monoclinic YScO$_2$(O$_2$) (C2/m) was studied in HSE06, where its net magnetization equals 0.0 μ_B/atom. Within r²SCAN+U, triclinic V$_4$O$_5$(PO$_4$)$_2$ (P1) is found to have a stabilisation energy of non-collinear magnetic order with respect to the lowest-energy collinear order of 0.0 meV per magnetic atom, a non-collinear energy gain ΔE at fixed cell and atomic positions of 0.0 meV per magnetic atom, a noncoplanar energy gain ΔE vs. the lowest collinear or coplanar spin arrangement of 0.0 meV per magnetic atom, a stabilization energy of the most stable spin configuration found, collinear or not, relative to the trial's own configuration of 0.0 meV per magnetic atom, a m$_{net}$ per magnetic atom (spins free to rotate) of 1.00 μ_B and a μ₀M (noncollinearity allowed) of 0.23 T. As measured, CuGaTe2 (I-42d) has a thermal conductivity of 8 W/(m K) (polycrystal, 295 K, laser flash with Dulong-Petit heat capacity). Within r²SCAN, chalcopyrite CuGaTe$_2$ (temperature: 300) is found to have a highest directional κ$_L$ at 300 K (r2SCAN) of 11.88 W m-1 K-1, an isotopically pure average lattice thermal conductivity at 300 K (r2SCAN, BTE) of 12.02 W m-1 K-1, a four-phonon contribution to the total scattering rate of heat-carrying phonons at 300 K (BTE, r2SCAN) of 15.0 %, a MFP below which phonons contribute 50% of κ$_{lat}$ at 300 K (r²SCAN, BTE) of 183.7 nm, a phononic thermal conductivity κ$_{ph}$ parallel to the crystallographic a axis at 300 K from the BTE at the r2SCAN level of 11.73 W m-1 K-1 and a κ$_{lat}$,b (300 K, BTE, r2SCAN) of 11.73 W m-1 K-1. Within r²SCAN+U+rVV10, rhombohedral ZrSiO$_3$ (R$\bar{3}$) is found to have an elastic shear modulus of 52 GPa and a Young's modulus E of 135 GPa.